monoclinic FeNbTi₃ (space group C2/m), at p = 2 GPa by DFT-PBEsol → cell volume per atom 15 Å³ per atom
rhombohedral Ag₃KRb₂Sb₂ (space group R3̄m) by DFT-PBEsol → cell volume per atom 32 Å³ per atom
H4MnO2Cl2 (space group C2/m) by CHGNet 0.3.0 (machine-learned potential) (remark: not the ground state; doubtful: it relaxed to a cell whose proportions differ from the given one's by over 8%) → cell volume per atom 14 Å³ per atom; vs experiment: volume 13.22 Å³/atom (diffraction)
rhombohedral Al₄PtRu₃ (space group R3̄m), (0001) plane strained biaxially by +1.5% by DFT-r2SCAN → cell volume per atom 14 Å³ per atom
rhombohedral O₃Ru (space group R3̄c) by DFT-r2SCAN → cell volume per atom 11 Å³ per atom
tetragonal Fe₂InTi (space group P4/mmm), parallel spin alignment by DFT-r2SCAN (remark: doubtful) → cell volume per atom 15 Å³ per atom
rhombohedral Ca₄ClHN₂ (space group R3̄m) by DFT-PBEsol → cell volume per atom 17 Å³ per atom
tetragonal AlGaNi₆ (space group P4/mmm) by MACE-MPA-0 (machine-learned potential) → cell volume per atom 11 Å³ per atom
Sn2MnSe3S3 (space group Cm), +0.5% biaxial strain in the (001) plane by r2SCAN+rVV10 → cell volume per atom 24 Å³ per atom
orthorhombic BaCu (space group Pnma) by DFT-PBEsol → cell volume per atom 30 Å³ per atom
trigonal AlBiHK (space group P3m1) by DFT-r2SCAN → cell volume per atom 26 Å³ per atom
Ti3AuIn2 (space group P4/mmm), +1.5% biaxial strain in the (001) plane by PET-OMat-S (machine-learned potential) → cell volume per atom 19 Å³ per atom
Bi3SbS3 (space group P21/m), -2% biaxial strain in the (100) plane by DFT-r2SCAN → cell volume per atom 31 Å³ per atom
LaY4AlO9 (space group Cm) by DFT-PBEsol → cell volume per atom 14 Å³ per atom
monoclinic AlGa₂N₃ (space group Cm), 44% unlike-species pairs, Cm ordering by MACE-MPA-0 (machine-learned potential) → cell volume per atom 11 Å³ per atom
orthorhombic Al₅AuMoTa (space group Pmm2), (100) plane strained biaxially by -0.5% by DFT-r2SCAN → cell volume per atom 15 Å³ per atom
orthorhombic Cd₄MgS₄Te (space group Imm2) by WC → cell volume per atom 26 Å³ per atom
orthorhombic FNb₂O₇Sb (space group Cmmm), (001) plane strained biaxially by -1.5% by DFT-r2SCAN → cell volume per atom 12 Å³ per atom
orthorhombic BiInO₄ (space group Cmcm) by PET-OMat-S (machine-learned potential) → cell volume per atom 16 Å³ per atom
RbTaI6 (space group C2/m) by rev-vdW-DF2 → cell volume per atom 42 Å³ per atom
C10H10O4S2 (space group P-1) by r2SCAN+D3(BJ) → cell volume per atom 10 Å³ per atom; vs experiment: volume 10.29 Å³/atom (296 K, diffraction)
trigonal Co₄NiPt (space group P3m1) by DFT (LDA) → cell volume per atom 11 Å³ per atom
monoclinic AuGe₂Pd₈ (space group C2/m) by DFT-r2SCAN → cell volume per atom 15 Å³ per atom
PbV2O6 (space group P-31m) by TM → cell volume per atom 13 Å³ per atom